DFT results

[DFT-r2SCAN] hcp Cd (P63/mmc), +1.6% uniaxial strain along [0001]: D(E) averaged from about 0.2 eV below to about 0.2 eV above EF = 0.205 states/eV per atom, Fermi-surface average of vF = 15.04 10⁵ m/s
[DFT-HSE06] ordered Ge0.25Si0.75 (P-4m2): computed direct band gap = 1.513 eV
[DFT-PBEsol] rock-salt lanthanum antimonide, (001) biaxial strain, ε∥ = -3%, ε⊥ = 0: ρλ perpendicular to the c-axis = 76.71 10⁻¹⁶ Ω m², c-axis resistivity scaling figure of merit (ρ0λ) = 80.95 10⁻¹⁶ Ω m², strain energy = 33.01 meV atom⁻¹, average in-plane normal stress (+ tensile, − compressive) = -5.720 GPa
[PW91] hexagonal La2O2S (P-3m1), +4.5% biaxial strain in the (0001) plane: electron effective mass = 1.01 m_0
[PBE+D3] zinc-blende gallium antimonide (F-43m), (001) biaxial strain, ε∥ = +2.4%, ε⊥ = 0: strain energy = 10.56 meV atom⁻¹, average in-plane normal stress (+ tensile, − compressive) = 2.397 GPa
[SCC-DFTB (tight binding)] elemental silver (Fm-3m), -1% (001) biaxial strain: D(E) averaged from about 0.2 eV below to about 0.2 eV above EF = 0.337 states/eV per atom, Fermi-surface average of vF = 11.67 10⁵ m/s, strain energy = 0.052 meV atom⁻¹, average in-plane normal stress (+ tensile, − compressive) = -0.107 GPa
[PET-OMAD-S (machine-learned potential)] K4IF3 (Pm-3m): Debye temperature from elastic wave velocities = 230.9 K
[DFT-PBEsol] GaAlAs2 (P3m1): lowest zone-center optical phonon frequency (negative if imaginary) = 61.42 cm-1, isotropic average of the lattice thermal conductivity tensor at 300 K = 32.34 W m⁻¹ K⁻¹, phonon thermal conductivity κph in the plane normal to c at 300 K = 35.03 W m⁻¹ K⁻¹, c-axis component of the lattice thermal conductivity tensor at 300 K = 26.96 W m⁻¹ K⁻¹, κl,avg (300 K, no isotope scattering) = 32.78 W m⁻¹ K⁻¹ [expt.: Al0.5Ga0.5As (alloy, F-43m): thermal conductivity = 11 W/(m K) (alloy)]
[DFT-PBEsol] TiTaNbC3 (I4mm): unit cell dimension a = 3.115 Å, cell parameter along the c axis = 13.19 Å, crystal density = 9.283 g/cm³, mean nearest-neighbor separation = 2.163 Å
[PET-OMAD-S (machine-learned potential)] MgZnSe2 (R3m): c44 = 15.64 GPa, ν (Hill average) = 0.338, longitudinal wave speed cL in a polycrystal = 4.289 km s⁻¹, vt (polycrystal) = 2.120 km s⁻¹, Debye temperature from elastic wave velocities = 244.9 K
[DFT-PBEsol] rock-salt scandium arsenide (Fm-3m): crystal density = 5.008 g/cm³, mean nearest-neighbor separation = 2.709 Å, unit cell dimension a = 5.417 Å, average of the 6 shortest interatomic distances from the As site = 2.709 Å [expt.: a = 5.464 Å (diffraction)]
[DFT-PBEsol] AgIn (P3m1): unit cell dimension a = 3.118 Å, cell parameter along the c axis = 9.671 Å, crystal density = 9.081 g/cm³, mean nearest-neighbor separation = 2.895 Å